monoclinic Br$_5$HK$_2$ (No. 10)
functional: r²SCAN+rVV10
computed lowest direct bandgap: 2.68 eV

cubic lithium tetrafluoroaluminate (No. 216)
functional: DFT-HSE06
computed lowest direct bandgap: 9.26 eV

W3P2Se6F6 (P321)
functional: DFT-HSE06
computed lowest direct bandgap: 2.08 eV

CdTiO3 (R3c)
functional: DFT-r2SCAN
computed lowest direct bandgap: 3.07 eV
lab value: CdTiO3 (Pnma): band gap = 2.8 eV (powder, diffuse reflectance)

tetragonal In$_3$LiP$_2$S$_2$ (No. 115)
functional: r²SCAN+rVV10
computed lowest direct bandgap: 1.45 eV

tetragonal OPb$_4$Se$_3$ (No. 129)
functional: DFT-HSE06
computed lowest direct bandgap: 0.94 eV

PbSb2O6-type calcium metaantimonate (No. 162)
functional: r²SCAN+rVV10
computed lowest direct bandgap: 3.99 eV

cubic K$_3$SbTe$_4$ (No. 217)
functional: DFT-HSE06
computed lowest direct bandgap: 1.01 eV

Tl4GeS4 (Cc)
functional: DFT-HSE06
computed lowest direct bandgap: 2.50 eV

cubic CsF$_3$In (No. 225)
functional: r²SCAN+rVV10
computed lowest direct bandgap: 3.57 eV

monoclinic NbS$_4$Sc (No. 3)
functional: DFT-r2SCAN
computed lowest direct bandgap: 1.17 eV

trigonal SSeZr (No. 156)
functional: DFT-HSE06
computed lowest direct bandgap: 2.06 eV

Tl2CdBr8 (P-3)
functional: DFT-HSE06
computed lowest direct bandgap: 2.13 eV

Cs3Lu3Hf2S10 (Cm)
functional: DFT-HSE06
computed lowest direct bandgap: 3.25 eV
computed band gap with SOC: 2.82 eV

tetragonal BaBeCl$_4$ (No. 82)
functional: r²SCAN+rVV10
computed lowest direct bandgap: 5.53 eV

orthorhombic Cs$_3$F$_7$Sn$_2$ (No. 42)
functional: DFT-r2SCAN
computed lowest direct bandgap: 3.82 eV

trigonal Li$_2$N$_2$Th (No. 164)
functional: DFT-HSE06
computed lowest direct bandgap: 3.46 eV

orthorhombic BaNNbO$_2$ (No. 28)
functional: DFT-HSE06
computed lowest direct bandgap: 1.13 eV
mass per unit volume: 6.65 g/cm^3
ΔE vs. competing phases: 33 meV per atom

rhombohedral Br$_2$HfNiS$_2$ (No. 166)
functional: HSE06+D3
computed lowest direct bandgap: 2.65 eV
mass per unit volume: 5.72 g/cm^3

rhombohedral Ba$_2$IP (No. 166)
functional: DFT-HSE06
computed lowest direct bandgap: 1.91 eV

monoclinic CsTe$_2$ (No. 5)
functional: DFT-HSE06
computed lowest direct bandgap: 1.29 eV

corundum-type gallium oxide
functional: DFT-HSE06
computed lowest direct bandgap: 4.88 eV
lab value: smallest direct gap = 5.3 eV (α (corundum))

orthorhombic AgK$_3$O$_6$Ti$_2$ (No. 38)
functional: DFT-r2SCAN
computed lowest direct bandgap: 2.19 eV

trigonal I$_6$MnPt (No. 149)
functional: r²SCAN+U
computed lowest direct bandgap: 1.19 eV

tetragonal thorium nitride iodide (No. 129)
functional: DFT-HSE06
computed lowest direct bandgap: 3.76 eV

monoclinic Be$_2$F$_5$Rb (No. 5)
functional: DFT-r2SCAN
computed lowest direct bandgap: 8.22 eV

titanite-type CaGe2O5 (C2/c)
functional: DFT-HSE06
computed lowest direct bandgap: 4.75 eV

PbBi2Nb2O9 (I4/mmm)
functional: DFT-HSE06
computed lowest direct bandgap: 3.53 eV

monoclinic Ge$_2$HgS$_8$Zn$_3$ (No. 5)
functional: DFT-HSE06
computed lowest direct bandgap: 3.12 eV

Hg4Cl3 (C2/m)
functional: DFT-HSE06
computed lowest direct bandgap: 2.55 eV

tetragonal AgAlGeSe$_4$ (No. 82)
functional: DFT-HSE06
computed lowest direct bandgap: 2.51 eV

tetragonal As$_3$CsMn$_4$ (No. 123)
functional: DFT-HSE06
computed lowest direct bandgap: 1.16 eV